crystal & symmetry & system & experiment & method & remark & result \\
\hline
TiZrO4 & P-4m2, No. 115 & - & TiZrO4 (alloy, Pbcn): band gap = 3.65 eV (diffuse reflectance at room temperature) & LAK & - & calculated band gap Eg 2.95 eV \\
WGe2 & P6222 & - & - & r²SCAN & - & average volume per atom 15.1 Å³ per atom \\
AlGaLi2O4 & Pc, No. 7 & - & - & SevenNet-0 (machine-learned potential) & - & average volume per atom 10.8 Å³ per atom \\
Sn2CuAg5 & P21/m, No. 11 & +2.4% [001] uniaxial strain & - & PBEsol & - & calculated band gap Eg 0.00 eV \\
AlGaIr4Be2 & R-3m, No. 166 & (0001)-plane biaxial strain: +0.8% & - & PET-OMat-S (machine-learned potential) & - & strain-induced change in total energy 1.906 meV/atom; ⟨σ∥⟩ (tension positive) 3.000 GPa \\
BaZnF4 & R-3m & at 5 GPa & BaZnF4 (Cmc21) at ambient pressure: volume = 14.87 Å³/atom (200 K, diffraction) & PBEsol & - & average volume per atom 14.0 Å³ per atom \\
Mn6SiSnC2 & P4/mmm, No. 123 & - & - & PBEsol & doubtful & enthalpy of formation -0.18 eV per atom \\
spinel Sn3N4 & Fd-3m, No. 227 & - & - & PET-MAD-S 1.6+D3(BJ) (machine-learned potential) & - & average volume per atom 13.1 Å³ per atom \\
ZnS & P63mc & - & volume = 19.78 Å³/atom (16-layer polytype, diffraction) & r²SCAN & - & average volume per atom 19.6 Å³ per atom \\
TaNbC2 & P-6m2 & - & - & SevenNet-0 (machine-learned potential) & - & enthalpy of formation -0.39 eV per atom \\
Cd2SSe & P-4m2, No. 115 & (001)-plane biaxial strain: -3% & - & vdW-DF-cx & - & average volume per atom 26.7 Å³ per atom \\
CuRb3O2 & R-3c, No. 167 & - & CuRb3O2 (P21/c): volume = 23.79 Å³/atom (diffraction) & SevenNet-0 (machine-learned potential) & - & average volume per atom 24.4 Å³ per atom \\